Calculations on rutile GeO2 (space group P42/mnm) with PBE yield an average volume per atom of 9.8 Å3/atom. In the lab, it shows a volume of 9.21 Å³/atom (diffraction).
With LDA, we obtain for a 2D sheet of TiMoSe4 a density of states within about 0.2 eV of the Fermi energy of 0.578 states/eV per atom.